Relaxed structures from a DFT study of Cu on Al's site in AlF3 (R-3c)

They can include metastable forms and reference structures, such as a clean host or a free molecule. Learned potentials proposed many of the starting structures, and made any amorphous part.

A periodic cell (Al15CuF48, charge +1, net moment 1 μB), relaxed in DD-RSH-CAM with forces of up to 0.10 eV/Å left:
64
Lattice="-4.884 -8.4593 0 -9.768 0 0 -4.884 -2.8198 -8.323" pbc="T T T"
F -14.427 -9.89 -7.268
F -15.993 -7.96 -7.283
F -11.106 -8.016 -7.338
F -13.545 -7.539 -7.285
F -8.673 -7.527 -7.271
F -7.058 -5.613 -7.307
F -13.808 -4.163 -7.268
F -11.222 -3.326 -7.324
F -6.321 -3.218 -7.321
F -9.419 -9.921 -7.232
F -11.929 -5.634 -7.199
F -8.751 -3.785 -7.21
Al -14.653 -8.46 -6.243
Al -9.768 -8.439 -6.234
Al -7.34 -4.245 -6.225
Al -11.98 -4.29 -6.069
F -5.85 -4.663 -5.313
F -12.512 -2.822 -5.29
F -15.762 -9.375 -5.205
F -10.865 -9.385 -5.226
F -13.31 -8.96 -5.207
F -8.43 -8.906 -5.161
F -14.87 -7.025 -5.219
F -10.073 -6.999 -5.238
F -7.58 -2.853 -5.173
F -13.173 -5.159 -5.118
F -8.298 -5.245 -5.126
F -10.634 -4.582 -5.12
Al -12.208 -9.868 -4.165
Al -7.324 -9.864 -4.16
Al -4.883 -5.639 -4.157
Al -9.697 -5.673 -4.111
F -11.941 -8.432 -3.152
F -6.339 -6.082 -3.241
F -11.102 -2.435 -3.217
F -7.024 -8.487 -3.067
F -8.762 -6.732 -3.114
F -13.61 -6.585 -3.071
F -11.142 -6.066 -3.148
F -4.654 -4.239 -3.117
F -6.222 -2.313 -3.12
F -8.672 -1.892 -3.109
F -3.77 -1.916 -3.13
F -9.379 -4.298 -3.028
Al -12.189 -7.039 -2.097
Al -7.372 -7.015 -2.125
Al -9.771 -2.839 -2.107
Al -4.883 -2.816 -2.081
F -10.178 -1.352 -1.154
F -10.82 -7.523 -1.07
F -5.934 -7.235 -1.139
F -7.675 -5.564 -1.13
F -10.86 -3.75 -1.06
F -13.235 -8.069 -1.025
F -8.339 -7.971 -0.969
F -12.472 -5.667 -1.022
F -6.008 -3.712 -1.034
F -3.543 -3.32 -1.043
F -5.113 -1.397 -1.042
F -8.451 -3.165 -0.931
Cu -5.014 -8.339 -0.142
Al -12.21 -4.232 -0.004
Al -7.336 -4.23 -0.01
Al -4.877 0 0.001

A periodic cell (Al15CuF48, charge -1, atomic moments summing to 1 μB), relaxed in r2SCAN with forces of up to 0.12 eV/Å left:
64
Lattice="-4.884 -8.4593 0 -9.768 0 0 -4.884 -2.8198 -8.323" pbc="T T T"
F -14.239 -9.871 -7.276
F -16.087 -8.11 -7.274
F -11.186 -8.13 -7.301
F -13.636 -7.391 -7.273
F -8.752 -7.297 -7.254
F -11.721 -5.685 -7.253
F -6.885 -5.622 -7.307
F -8.786 -3.902 -7.273
F -11.2 -3.173 -7.288
F -9.154 -9.757 -7.186
F -13.641 -4.112 -7.195
F -6.421 -3.07 -7.235
Al -7.317 -4.218 -6.253
Al -14.654 -8.455 -6.246
Al -9.743 -8.445 -6.24
Al -12.218 -4.253 -6.237
F -15.671 -9.513 -5.212
F -10.783 -9.521 -5.203
F -13.229 -8.809 -5.207
F -15.06 -7.044 -5.211
F -10.209 -7.038 -5.202
F -8.33 -5.31 -5.213
F -10.765 -4.557 -5.2
F -5.867 -4.564 -5.229
F -12.639 -2.804 -5.222
F -7.769 -2.842 -5.159
F -8.339 -8.721 -5.108
F -13.156 -5.336 -5.109
Al -12.211 -9.868 -4.163
Al -7.327 -9.867 -4.163
Al -9.769 -5.638 -4.163
Al -4.885 -5.637 -4.163
F -11.77 -8.434 -3.166
F -6.382 -5.94 -3.216
F -11.198 -2.553 -3.218
F -6.898 -8.471 -3.103
F -13.672 -6.712 -3.097
F -8.773 -6.719 -3.125
F -11.209 -5.965 -3.113
F -9.329 -4.237 -3.124
F -4.478 -4.231 -3.114
F -6.31 -2.466 -3.117
F -8.755 -1.754 -3.123
F -3.867 -1.762 -3.113
Al -12.221 -7.056 -2.073
Al -7.321 -7.022 -2.089
Al -9.795 -2.83 -2.085
Al -4.884 -2.82 -2.08
F -13.117 -8.205 -1.091
F -10.753 -7.374 -1.052
F -5.897 -7.163 -1.131
F -7.817 -5.59 -1.073
F -10.786 -3.978 -1.071
F -5.902 -3.885 -1.052
F -3.451 -3.165 -1.052
F -10.383 -1.518 -1.139
F -8.338 -8.103 -1.037
F -12.654 -5.653 -1.018
F -8.351 -3.145 -1.025
F -5.299 -1.405 -1.049
Al -9.769 -8.458 -0.001
Cu -4.885 -8.457 -0.001
Al -7.327 -4.228 -0.001
Al -2.443 -4.228 -0.001
